First-principles data

| Formula | Space group | Case | Theory | Remark | Result | experiment |
|---|---|---|---|---|---|---|
| Sn3Ge2SiN8 | #160 | pressurized to 1.5 GPa | DFT (LDA) | - | calculated lowest direct bandgap 0.864 eV | - |
| In3Ga4P6As | #160 | biaxial ε∥ = +3%, (0001) plane | DFT (PBEsol) | - | calculated lowest direct bandgap 0.442 eV | - |
| NaAlSe2 | #15 | biaxial ε∥ = -0.8%, (001) plane | hybrid DFT (HSE06) | - | calculated lowest direct bandgap 3.580 eV | - |
| In2GaP2Sb | #119 | pressurized to 1 GPa | evGW0@r2SCAN | - | calculated lowest direct bandgap 0.945 eV | - |
| InAl5Sb6 | #21 | - | hybrid DFT (HSE06) | - | calculated lowest direct bandgap 1.772 eV | - |
| Ag3In2GaTe6 | C2 | - | r2SCAN0 | - | calculated lowest direct bandgap 1.533 eV | - |
| RbAg2H2F | #139 | - | hybrid DFT (HSE06) | - | calculated lowest direct bandgap 2.206 eV; hole effective mass (harmonic mean over directions) 0.280 m_e | - |
| Mg2SeTe | #122 | - | DD-RSH-CAM | - | calculated lowest direct bandgap 3.642 eV | - |
| vacancy-ordered double perovskite rubidium hexachlorostannate | #225 | uniaxial strain ∥ [001]: +1% | RS-DDH | - | calculated lowest direct bandgap 5.467 eV | unstrained Rb2SnCl6 (Fm-3m): optical gap 4.42 eV (powder, diffuse reflectance) |
| Sn3PtS3Se5 | #156 | - | B3LYP | - | calculated lowest direct bandgap 1.901 eV | - |
| MgZnTe2 | #115 | [001] axis strained by +2.4%, remaining dimensions unchanged | hybrid DFT (HSE06) | - | calculated lowest direct bandgap 2.381 eV | - |
| Ca3Cd2Cu2As4 | #164 | - | vdW-DF-cx | - | calculated lowest direct bandgap 0.196 eV | - |
| In4AlAs5 | I-4m2 | - | B3LYP | - | calculated lowest direct bandgap 0.942 eV | - |
| Al2NP | #8 | uniaxial strain ∥ [100]: -2% | hybrid DFT (HSE06) | - | calculated lowest direct bandgap 1.008 eV | - |
| gamma-InSe | R3m | +3% uniaxial strain along [1-100], other dimensions held | MVS | - | calculated lowest direct bandgap 1.452 eV | unstrained InSe (rhombohedral, R3m): smallest direct gap 1.35 eV |
| LuAsO4 | I41/a | on the lattice of LuVO4 | hybrid DFT (HSE06) | - | calculated lowest direct bandgap 5.787 eV | - |
| zinc telluride (ZnTe) | - | uniaxial strain ∥ [111]: +1% | DFT (LDA) | - | calculated lowest direct bandgap 0.935 eV | unstrained ZnTe (cubic, F-43m): band gap 2.26 eV (300 K) |
| AgHfVO5 | #15 | - | evGW@r2SCAN | - | calculated lowest direct bandgap 5.214 eV | - |
| HfZrO4 | Cmmm | - | B3PW91 | - | calculated lowest direct bandgap 5.551 eV | - |
| kesterite Cu2ZnGeS4 | I-4 | +3% biaxial strain in the (110) plane | rev-vdW-DF2 | doubtful: the gap is so narrow that the bands may be crossed or inverted | calculated lowest direct bandgap 0.138 eV | unstrained Cu2ZnGeS4 (I-4): band gap 2.25 eV (single crystal, spectroscopic ellipsometry at room temperature) |
| K2NaLiZn2O4 | #8 | constrained to the Rb2NaLiZn2O4 lattice | hybrid DFT (HSE06) | - | calculated lowest direct bandgap 3.052 eV | - |
| scandium oxysulfide (Sc2O2S) | #164 | - | DD-RSH-CAM+SOC | - | calculated lowest direct bandgap 4.396 eV | - |
| HfAuIn | #216 | biaxial ε∥ = +1%, (001) plane | PBE0 | - | calculated lowest direct bandgap 1.734 eV | - |
| half-Heusler TiPtGe | #216 | biaxial ε∥ = -1.5%, (110) plane | N12-SX | - | calculated lowest direct bandgap 2.574 eV | - |
| Na2MgPbSe4 | I-4 | at 1 GPa | r2SCAN+rVV10 | doubtful: it relaxed to a cell whose proportions differ from the given one's by over 8% | calculated lowest direct bandgap 1.332 eV | - |
| α-quartz silica | - | - | GW (G₀W₀@PBEsol) | - | calculated lowest direct bandgap 9.181 eV | SiO2 (P42/mnm): optical gap 8.75 eV (single crystal, 290 K, optical absorption threshold) |
| Cs2Cd2SPo2 | #12 | - | DFT (r2SCAN) | - | calculated lowest direct bandgap 1.466 eV | - |
| RbInSbH | P3m1 | - | HSEsol | - | calculated lowest direct bandgap 1.171 eV | - |
| wolframite-type scandium niobate | - | - | HISS+SOC | - | calculated lowest direct bandgap 6.014 eV | optical gap 4.8 eV (from a fit with excitons, not a Tauc plot, at room temperature, by diffuse reflectance, on a powder) |
| SrMgZn2F8 | #65 | biaxial ε∥ = +1.6%, (001) plane | B1WC | - | calculated lowest direct bandgap 6.743 eV | - |
| Ca4LaB3O10 | Cm | at 5 GPa | hybrid DFT (HSE06) | - | calculated lowest direct bandgap 6.307 eV | - |
| CsO3I | #160 | - | hybrid DFT (HSE06) | doubtful: two programs disagree under PBEsol | calculated lowest direct bandgap 4.562 eV | band gap 4.2 eV (powder) |